Computed values

YGaN2 in P-4m2, #115, 7.5 GPa; GGA-PBEsol; computed band gap: 0.45 eV
GeSSe in P3m1, #156, uniaxially strained by -1% along [0001]; DFT-LDA; computed band gap: 0.00 eV
SnSi3 in P-4m2, #115, uniaxially strained by -0.8% along [100]; TPSS (remark: doubtful: the gap is so narrow that the bands may be crossed or inverted); computed band gap: 0.14 eV
MgZnO2 in P-4m2, #115, -1.6% biaxial strain parallel to (100); HSE06@PBE; computed band gap: 3.76 eV [experiment: MgZnO2 (alloy, P63mc): band gap 4.5 eV (film)]
zinc-blende cadmium(II) telluride, +1% biaxial strain parallel to (001); HSE06@PBE; computed band gap: 1.38 eV [experiment: unstrained CdTe (F-43m): band gap 1.5 eV (bulk)]
cubic rhenium(VI) oxide, 15 GPa; revPBE; computed band gap: 0.00 eV [experiment: ReO3 (Pm-3m) at ambient pressure: band gap 0 eV (a metal, no gap)]
LiI in P63/mmc; GW (G₀W₀@PBE); computed band gap: 5.97 eV [experiment: LiI (NaCl structure, Fm-3m): band gap 6.1 eV]
Ruddlesden-Popper Sr2TiO4 in I4/mmm, at 8 GPa; HSE; computed band gap: 3.59 eV [experiment: Sr2TiO4 (I4/mmm) at ambient pressure: band gap 3.52 eV (powder, 295 K, diffuse reflectance)]